Calculated properties

When Cd<sub>31</sub>CmAsTe<sub>23</sub>S<sub>8</sub> in #8 is calculated with r²SCAN+rVV10, the mean atomic volume is 31.9 Å³ per atom.
We ran r²SCAN+rVV10 on Br<sub>2</sub>Sr<sub>2</sub>Te in #166 and found that its mean atomic volume is 36.9 Å³ per atom.
When BaIr2GeSi in P4/nmm is calculated with r2SCAN meta-GGA, the mean atomic volume is 20.9 Å³ per atom.
In the lab, TiO2 (P42/mnm) shows a volume of 10.38 Å³/atom (diffraction). We ran DFT (PBEsol) on titanium dioxide in #12 and found that its mean atomic volume is 11.8 Å³ per atom.
When Ca3Ge7Si5O27 in P1 is calculated with HSE06 hybrid DFT, the mean atomic volume is 11.7 Å³ per atom.
When O6Pb2SbY (C2/c) is measured, the volume is 14.33 Å³/atom (300 K, diffraction). When O<sub>6</sub>Pb<sub>2</sub>SbY in #15 is calculated with r2SCAN meta-GGA, the mean atomic volume is 14.5 Å³ per atom.
We ran r²SCAN+U on CoV3O9 in C2/c and found that its mean atomic volume is 15.0 Å³ per atom.
When Ca<sub>2</sub>F<sub>6</sub>Sr in #174 is calculated with r²SCAN+rVV10, the mean atomic volume is 12.7 Å³ per atom.
When C<sub>3</sub>Hf<sub>4</sub>Pb<sub>2</sub> in #166 is calculated with r2SCAN meta-GGA, the mean atomic volume is 17.1 Å³ per atom.
We ran r²SCANh on CaCuP in #194 and found that its mean atomic volume is 18.4 Å³ per atom.
We ran HSE06 hybrid DFT on Ca<sub>8</sub>Cu<sub>7</sub>F<sub>32</sub>Pb in #65 and found that its mean atomic volume is 13.2 Å³ per atom.
We ran r2SCAN meta-GGA on HgSSeZn in #160 and found that its mean atomic volume is 24.2 Å³ per atom.